Calculations on orthorhombic MgZn₅GeO₈ [Immm] with DFT-PBEsol yield a static relative permittivity of 16.5.
Calculations on trigonal HfMoSi₂C₄ [P3m1] ((0001) plane strained biaxially by +2%) with HSE03 yield a calculated VBM–CBM gap of 0.00 eV.
With DFT (r2SCAN), we obtain for Na2AgAsS4 [I-4] a cell parameter a of 7.090 Å, a c-axis length of 7.376 Å, a crystallographic density Dx of 3.197 g/cc and a mean nearest-neighbour distance of 2.411 Å.
Calculations on KAsF6 [R-3] (on the lattice of KPF6) with hybrid DFT (HSE06) yield a calculated min. direct gap of 8.292 eV.
With PET-OMAD-S (machine-learned potential), we obtain for fluorite-type PtIn₂ a compression modulus of 99 GPa.
Calculations on CaPbTi2O6 [Pmm2] with DFT-PBEsol yield a formation energy per atom of -2.80 eV/atom.
As measured, unstrained In2O3 (R-3c) has a volume of 12.61 Å³/atom (diffraction). Calculations on Rh2O3(II)-type diindium trioxide ((001) plane strained biaxially by +1.5%) with DFT-PBEsol yield a cell volume per atom of 12.5 A^3/atom.
Calculations on cubic Cu₃GeN [Pm3̄m] with MS2 yield a cell volume per atom of 12.3 A^3/atom.
Calculations on OsTlOCl4 [C2/m] with rVV10 yield a formation energy per atom of -0.98 eV/atom.
Calculations on cubic BaRaCaSO₆ [F4̄3m] with PBEsol+D3(BJ) (remark: without LO-TO splitting) yield a highest-frequency Γ mode without LO–TO splitting of 725 cm-1.
Calculations on monoclinic NbMoSi₄ [C2/m] with hybrid DFT (HSE06) yield a formation energy per atom of -0.51 eV/atom.
Calculations on tetragonal CuTa₂Sb₃ [P4̄m2] (using the CuZr₂Sb₃ cell parameters) with LAK yield a D(E) averaged from about 0.2 eV below to about 0.2 eV above EF of 0.603 states/eV per atom.
Calculations on monoclinic Ta₂VCo₂Ru [C2/m] with WC yield a D(E) averaged from about 0.2 eV below to about 0.2 eV above EF of 1.052 states/eV per atom.
Calculations on orthorhombic Al₂S₂Se [Immm] with PET-MAD-S 1.6 (machine-learned potential) yield a formation energy per atom of -1.07 eV/atom.
Experiment gives unstrained Ni2In3 (P-3m1) a volume of 17.65 Å³/atom (diffraction). Calculations on trigonal Ni₂In₃ [P3̄m1] ((112̄0) plane strained biaxially by +2%) with hybrid DFT (HSE06) yield a cell volume per atom of 18.0 A^3/atom.
With DFT-PBEsol, we obtain for LiAgGa2Te4 [I-4] (+2.4% uniaxial strain along [110]) a cell volume per atom of 29.7 A^3/atom.